## CdHgTe2 (P3m1), (11-20) surface, 4.6 Å film
PET-MAD-S 1.6 (machine-learned potential) results
surface energy: 0.19 J/m²

## NiAg (P4/mmm)
DFT (PBE) results
largest spin moment on one atom: 0.339 μB

## fcc copper, cobalt at a substitutional site (Co_Cu), sublattice concentration 1/27
MACE-MPA-0 (machine-learned potential) results
substitution energy: 0.69 eV

## YAgTe2(100) (P-42_1m, tetragonal), 6.9 Å thin film
DFT (PBEsol) results
ionization potential: 5.38 eV

## tetragonal palladium monosulfide, sulfur-site arsenic (As_S), sublattice concentration 1/16
DFT (PBE) results
remark: doubtful: it includes the strain energy of another functional's geometry
substitution energy: 1.03 eV

## ordered CdS0.5Te0.5 (P-4m2, tetragonal)
DFT (PBEsol) results
lattice constant a: 4.365 Å
lattice constant c: 6.139 Å
density: 5.457 g/cm³
mean distance to the nearest neighbour: 2.620 Å
mean distance from Te to its 4 nearest neighbours: 2.777 Å

## Li3Zn (Fm-3m, cubic), zinc-site arsenic (As_Zn), sublattice concentration 1/8
PBE+D3(BJ) results
remark: doubtful: it includes the strain energy of another functional's geometry
substitution energy: -2.28 eV

## CoCu2(100) (I4/mmm, tetragonal), 4.9 Å thin film
DFT (r2SCAN) results
work function: 4.44 eV

## ThAl4C4 (I4/m, tetragonal), aluminum-site germanium (Ge_Al), sublattice concentration 1/12
DFT (r2SCAN) results
density of states within about 0.4 eV of the Fermi level: 0.071 states/eV per atom

## AlSb (aluminium antimonide), thin (110)-oriented layer, thickness ~8 Å, As replacing the outermost Sb atoms
hybrid DFT (HSE06) results
remark: doubtful: this k-mesh is coarse for a metal
work function: 5.17 eV

## Bi2Te3 (dibismuth tritelluride) (R-3m, rhombohedral), 2D sheet, 1-layer
HSEsol results
calculated band gap: 1.43 eV
experimental value: Bi2Te3 (R-3m): band gap = 0.1 eV (film, 2 layers, Scanning tunnelling spectroscopy)

## ZrSnS2TeSe, sheet
HSE03 results
remark: doubtful: the step to a band edge, which was taken from another method's bands, may not hold here
calculated band gap: 0.00 eV

## WSiC2 (P63mc), (11-20) surface, 6.2 Å film
DFT (PBE) results
remark: doubtful: it includes the strain energy of another functional's geometry
surface energy: 1.99 J/m²

## Th2CeO6(001) (Immm, orthorhombic), 5.8 Å thin film
DFT (PBEsol) results
surface energy: 1.41 J/m²

## 2H-AuAlO2 (P6_3/mmc, hexagonal), neutral oxygen vacancy defect (Vac_O), relative to the pure elements, supercell of 32 atoms
MACE-MPA-0 (machine-learned potential) results
formation energy: 3.84 eV

## layered lithium cobalt dioxide(11-20) (R-3m, rhombohedral), 4.2 Å thin film
LAK results
remark: doubtful: it includes the strain energy of another functional's geometry
surface energy: 2.89 J/m²

## Co3NiAg4Cu8 (P3m1, trigonal)
EAM (force field) results
volume: 13.3 Å³ per atom

## Mn3ZnS4 (Pm-3m)
PET-OMat-S (machine-learned potential) results
formation energy: -0.51 eV per atom

## YSc6N7 (R-3m, rhombohedral), nitrogen-site oxygen (O_N) (site 4 of 4), 14.3% O doping
TPSS results
density of states within about 0.4 eV of the Fermi level: 0.138 states/eV per atom

## ordered Ge0.125Si0.875 (P-4m2, tetragonal), ε_biaxial = -3%, strain plane (001)
DFT (PBE) results
lattice constant a: 3.780 Å
lattice constant c: 11.21 Å

## rutile vanadium(IV) oxide (P4_2/mnm, tetragonal), vanadium-site aluminum (Al_V), sublattice concentration 1/8
DFT (PBEsol) results
substitution energy: -1.00 eV

## TaInS2 (P3m1, trigonal), sulfur-site bromine (Br_S), sublattice concentration 1/18
DFT (PBEsol) results
density of states within about 0.4 eV of the Fermi level: 0.330 states/eV per atom

## ScAlN2 (R3m), neutral Al vacancy, 28-atom cell
HSEsol results
calculated gap between filled and empty levels: 1.609 eV
net spin moment of the cell: 3 μB
largest spin moment on one atom: 0.552 μB

## SnPbGe6S3Se5, sheet
DFT (PBEsol) results
remark: doubtful
ionization potential: 4.74 eV